According to optB86b-vdW, WPtRh [I4mm] (remark: doubtful) has an ω_p ∥ c of 3.625 eV. At the PBEsol level, WCu5 [P-62m] (on the lattice of WRu5) (remark: doubtful) shows an ω_p ∥ c of 2.859 eV. According to r2SCAN, TiP (titanium phosphide) [R3m] (remark: doubtful) has an ω_p ∥ c of 1.478 eV and a (ρλ)_c of 59.74 10⁻¹⁶ Ω m². At the PBEsol level, In2GaTe3 [P-3m1] (+2% biaxial strain in the (0001) plane, other dimensions held) (remark: doubtful) shows an ω_p ∥ c of 5.393 eV and an energy relative to the unstrained structure of 7.067 meV per atom. According to PBEsol, ScSb (scandium antimonide) [P63/mmc] (remark: doubtful) has an ω_p ∥ c of 2.280 eV. According to r2SCAN+rVV10, PdCoO2 delafossite (at 2.5 GPa) (remark: doubtful) has an ω_p ∥ c of 0.248 eV. As measured, PdCoO2 (R-3m) has a plasma energy of 0.285 eV (along c, at room temperature, from a fit to reflectance spectra, on a single crystal). At the r2SCAN level, SrAl2H2 [P-3m1] (on the lattice of SrGa2H2) (remark: doubtful) shows an ω_p ∥ c of 1.627 eV and a (ρλ)_c of 105.4 10⁻¹⁶ Ω m². At the PBEsol level, Hf2CS [R-3m] (remark: doubtful) shows an ω_p ∥ c of 1.734 eV, a direction-averaged resistivity scaling figure of merit (ρ_0λ) of 20.76 10⁻¹⁶ Ω m² and a (ρλ)_c of 60.66 10⁻¹⁶ Ω m². At the r2SCAN level, Ba2CuZnSn2 [P-6m2] (remark: doubtful) shows an ω_p ∥ c of 0.313 eV and a (ρλ)_c of 2309 10⁻¹⁶ Ω m². According to r2SCAN, Sc3C2 [P-3m1] (remark: doubtful) has an ω_p ∥ c of 0.323 eV and a (ρλ)_c of 1106 10⁻¹⁶ Ω m². According to PBEsol, La3Ge [I4/mmm] (remark: doubtful) has an ω_p ∥ c of 4.741 eV. At the PBEsol level, SrCaSi4 [P-3m1] (remark: doubtful) shows an ω_p ∥ c of 2.673 eV. According to PBEsol, La2LiCuSi2 [P-6m2] (remark: doubtful: two programs disagree under PBEsol) has an ω_p ∥ c of 1.387 eV and a (ρλ)_c of 91.36 10⁻¹⁶ Ω m². At the PBEsol level, Sr3CaMg2 [P4/mmm] (on the lattice of Ba3CaMg2) (remark: doubtful) shows an ω_p ∥ c of 2.969 eV. At the PBEsol level, HfTiSn2 [P4/mmm] (remark: doubtful) shows an ω_p ∥ c of 4.248 eV. At the r2SCAN level, Ba2SrCa [P4mm] (remark: doubtful) shows an ω_p ∥ c of 1.529 eV.